First-principles data

monoclinic Sn<sub>6</sub>Ge<sub>9</sub>Si [Cm], Va<sub>Sn</sub> (q = 0) (site 1 of 6), 32-atom supercell, referenced to the pure elements; r2SCAN (remark: doubtful: a label or description may not fit the structure that was computed); formation enthalpy: 1.30 eV
orthorhombic WOF<sub>3</sub> [Cmcm]; rVV10; DOS within ~0.2 eV of E<sub>F</sub>: 0.860 states/eV per atom
chalcopyrite AgInSe2 [I-42d], (110) surface, 10.7 Å film; HSE06; calculated energy gap: 1.88 eV; vs experimental value: bulk AgInSe2 (chalcopyrite, I-42d): band gap = 1.24 eV (300 K)
monoclinic Al<sub>2</sub>Cu<sub>3</sub>Co [C2/m]; PBEsol+DMFT; maximum dynamically screened moment of a d shell in the paramagnetic state: 1.078 μ_B; maximum equal-time d-shell moment: 1.672 μ_B; quasiparticle mass enhancement 1/Z: 2.770
tetragonal Ag<sub>2</sub>BeI<sub>4</sub> (101) surface [I-42m], 11.2 Å thick film; HSE06; ionisation energy: 6.75 eV
rhombohedral Al4C3 [R-3m], Br substituting for C (5-fold site), 1 in 27; r²SCAN+D3(BJ)+SOC; calculated width of the largest electronic gap close to E<sub>F</sub>: 1.758 eV; calculated occupied-unoccupied gap: 0.000 eV; vs experimental value: undoped Al4C3 (R-3m): band gap = 2.3 eV (single crystal, optical absorption)
trigonal Rh<sub>3</sub>Mn<sub>2</sub>Ge [P-3m1], Mn<sub>Rh</sub> (q = 0) (next to 2 Ge and 6 Mn), 36-atom supercell, referenced to the pure elements; PBEsol; formation enthalpy: 0.90 eV
Ca2RhPdSn4 [Amm2], Mn substituting for Rh, 1 in 4; PBEsol; DOS within ~0.4 eV of E<sub>F</sub>: 0.435 states/eV per atom; spin polarisation in the vicinity of the Fermi level: -13.01 %; net magnetic moment of the simulation cell (spin only): 2.872 μ_B; largest atomic spin magnetic moment: 3.059 μ_B
orthorhombic Al<sub>3</sub>Cu<sub>2</sub>CoZrSc<sub>2</sub> [Amm2]; r²SCAN+rVV10; DOS within ~0.4 eV of E<sub>F</sub>: 0.786 states/eV per atom
ScLaSe<sub>2</sub>, (11-20) slab, ~12 Å thick, indexed on the ordered crystal's axes, outermost La replaced by Lu; PBEsol; work function φ: 3.15 eV
tetragonal AlPtCoIr [P4mm]; HSE06; magnetic moment per atom: 0.63 Bohr magnetons per atom
Sr3MnN3 [P63/m], (0001) surface, 13.0 Å film; vdW-DF; work function φ: 1.66 eV
orthorhombic CrZr<sub>2</sub>N<sub>3</sub> (010) surface [Immm], 9.0 Å thick film; HSE06; magnetic moment per atom: 0.41 Bohr magnetons per atom
hexagonal AlCuMg<sub>14</sub> [P-6m2], Va<sub>Mg</sub> (q = 0) (next to 2 Al and 10 Mg), 48-atom simulation cell; r²SCAN+D3(BJ); DOS within ~0.4 eV of E<sub>F</sub>: 0.328 states/eV per atom
TiNb2N3 [P-6m2], P substituting for N (next to 6 Nb), 1 in 12; HSEsol; DOS within ~0.4 eV of E<sub>F</sub>: 0.305 states/eV per atom
orthorhombic Ag<sub>13</sub>Pd<sub>3</sub> [Amm2], Li<sub>Pd</sub> (next to 11 Ag and 1 Pd), 1 of 6 replaced; r2SCAN; DOS within ~0.4 eV of E<sub>F</sub>: 0.256 states/eV per atom
FrRb4H5 [Immm], O substituting for H (site 1 of 3), 1 in 15; HSE06; calculated width of the largest electronic gap close to E<sub>F</sub>: 1.973 eV; calculated occupied-unoccupied gap: 1.714 eV; net magnetic moment of the simulation cell (spin only): 1 μ_B; largest atomic spin magnetic moment: 0.913 μ_B
monoclinic Al<sub>3</sub>Ag<sub>4</sub> (010) surface [Cm], 4.4 Å thick film; r²SCAN+D3(BJ); DOS within ~0.2 eV of E<sub>F</sub>: 0.421 states/eV per atom
TaPt2Ni [Pmmn], (100) surface, 11.0 Å film; HSEsol+SOC; work function φ: 5.08 eV
Ge2Si3C5 [P1], Ga substituting for Ge (next to 1 C), 1 in 8; vdW-DF3-opt2; DOS within ~0.4 eV of E<sub>F</sub>: 0.087 states/eV per atom
tetragonal ZnPt<sub>2</sub>SrGe (100) surface [I-4m2], 6.5 Å thick film; PBEsol; specific surface energy: 1.05 J m⁻²
MgLa2FeSe5S [P1]; MACE-MPA-0 (machine-learned potential); transverse sound velocity v<sub>t</sub> of the polycrystalline aggregate: 1.515 km/s; Debye temperature Θ<sub>D</sub> from the average sound velocity: 175.9 K
rhombohedral AgPd<sub>4</sub>Sc<sub>3</sub> [R-3m], Co<sub>Pd</sub> (next to 3 Ag, 6 Pd and 5 Sc), 1 of 16 replaced; r2SCAN; unit cell dimension a: 4.601 angstrom; c lattice constant: 22.34 angstrom; average bond length at the dopant site (14 nearest neighbors): 2.970 angstrom; relative change in mean atomic volume: -0.970 %
orthorhombic Ag<sub>3</sub>Ni<sub>2</sub>Co<sub>3</sub> [Cmmm]; HSE06; calculated energy gap: 0.00 eV